Computed values

When RbIrSbO6 (space group P312) is calculated with HSE, the calculated VBM–CBM gap is 1.3 eV.
When ZrTa3C4 (space group C2/m) (uniaxial strain ε = -0.8% along [100]) is calculated with vdW-DF-cx, the calculated VBM–CBM gap is 0.0 eV.
We ran DD-PBE0 on ordered ZnSe0.2Te0.8 (space group I-4) and found that its calculated VBM–CBM gap is 1.8 eV.
We ran HSEsol on V2MoSe6 (space group P1) (P1 ordering) and found that its calculated VBM–CBM gap is 0.0 eV.
When wolframite-type ScTaO4 (space group P2/c) (-1.2% uniaxial strain along [010]) is calculated with HSE, the calculated VBM–CBM gap is 5.8 eV.
When C5H5FIN (space group P21/m) is calculated with HSE06+D3, the calculated VBM–CBM gap is 3.0 eV.
When Al5As4Sb (space group Imm2) (+3.6% biaxial strain in the (001) plane) is calculated with HSE, the calculated VBM–CBM gap is 1.6 eV.
We ran HSE on MgMnSe2 (space group P-4m2) (+2% (001) biaxial strain) and found that its calculated VBM–CBM gap is 2.5 eV.
When HfNbPtS6 (space group P3m1) is calculated with SCAN+rVV10, the calculated VBM–CBM gap is 0.0 eV.
When PbN3Br (space group P21/m) is calculated with MS1, the calculated VBM–CBM gap is 3.2 eV.
We ran HISS on FeMnCo2Pt8 (space group P-31m) and found that its calculated VBM–CBM gap is 0.0 eV.
Experiment gives CuGaS2 (I-42d) a band gap of 2.4 eV (chalcopyrite). We ran LDA on chalcopyrite copper gallium sulfide and found that its calculated VBM–CBM gap is 1.1 eV.
We ran HSE on FePdS2 (space group P-6m2) (-3% uniaxial strain along [0001], other dimensions held) and found that its calculated VBM–CBM gap is 0.0 eV.
We ran HSE06+D3 on WMo2Se6 (space group P-6m2) (+1.5% (0001) biaxial strain) and found that its calculated VBM–CBM gap is 1.3 eV.
When In2GaTeSe2 (space group Cm) (uniaxial strain ε = -2% along [100]) is calculated with rev-vdW-DF2, the calculated VBM–CBM gap is 0.2 eV.
We ran rMS-RPBEl on W3TiC2Ge2 (space group P3m1) (in the Nb3TiC2Ge2 lattice) and found that its calculated VBM–CBM gap is 0.0 eV.
When Sn3HfS3Se5 (space group P3m1) (-1% (0001) biaxial strain) is calculated with vdW-DF2, the calculated VBM–CBM gap is 0.6 eV.
When SnGeSSe (space group P2/m) is calculated with HSE, the calculated VBM–CBM gap is 0.0 eV.
When Cs2NaBiBr6 (space group Fm-3m) is calculated with DD-RSH-CAM, the calculated VBM–CBM gap is 5.0 eV.
We ran LAK on ordered Hg0.5Mg0.5Te (space group R3m) and found that its calculated VBM–CBM gap is 0.5 eV.
We ran PBEsol+D3(BJ) on CClF3 (space group Cmc21) (at 4 GPa) and found that its calculated VBM–CBM gap is 6.4 eV.
We ran PBEsol+DMFT on Hf2Co3Ni4 (space group C2/m) and found that its calculated VBM–CBM gap is 0.0 eV.
We ran PBEsol+D3 on PbCd3S3Te (space group R3m) and found that its calculated VBM–CBM gap is 0.9 eV.
When Ir2PbGa2 (space group P63/mmc) is calculated with HSE, the calculated VBM–CBM gap is 0.0 eV.
When calcium metagermanate wollastonite (space group P-1) (+0.8% (001) biaxial strain) is calculated with HSE, the calculated VBM–CBM gap is 5.3 eV.
When Sn2GePb (space group P-6m2) is calculated with HSE, the calculated VBM–CBM gap is 0.0 eV.
In experiments on N2 (Pa-3), the optical gap is 8.5 eV (film, 6 K, VUV absorption). We ran HLE16 on nitrogen (N) (space group P21) (pressure: 3 GPa) and found that its calculated VBM–CBM gap is 7.2 eV.
We ran HSE on YScAu2Si2 (space group P3m1) and found that its calculated VBM–CBM gap is 0.0 eV.
We ran GGA-PBEsol on Ga3PAsSb (space group P3m1) (uniaxial strain ε = +1% along [0001]) and found that its calculated VBM–CBM gap is 0.0 eV.
We ran N12-SX on Na2LiCu3C6 (space group R32) and found that its calculated VBM–CBM gap is 2.7 eV.
When Hf4FeCuP2 (space group Pm) (+2% uniaxial strain along [001]) is calculated with PBEsol+DMFT, the calculated VBM–CBM gap is 0.0 eV.
We ran HSE06+D3(BJ) on C3H5N5 (space group P21/c) (at 4 GPa) and found that its calculated VBM–CBM gap is 4.7 eV.